Simulation summary

crystal & space group & case & theory & volume [Å³/atom] & measured \\
\hline
Fe6PtPd & Fm-3m & +1% uniaxial strain along [001] & MS2 & 12.8 & - \\
Sn3Ge2Si7 & #156 & ε_biax = +2% in the (11-20) plane & GFN1-xTB (tight binding) & 25.2 & - \\
lead metastannate & #148 & under an applied pressure of 10 GPa & DFT-r2SCAN & 14.5 & PbSnO3 (Fd-3m) at ambient pressure: volume 15.39 Å³/atom (diffraction) \\
Al8Cu2Ni2W3Ru & #69 & - & DFT-HSE06 & 13.7 & - \\
In6AgBa & #123 & - & WC & 27.3 & - \\
Nb11Ti & #65 & ε_[100] = -1%, uniaxial & DFT-PBEsol & 17.4 & - \\
Ta2Zr2CN3 & #44 & - & SevenNet-l3i5 (machine-learned potential) & 12.2 & - \\
SnCd3STe3 & P3m1 & - & DFT-r2SCAN & 34.0 & - \\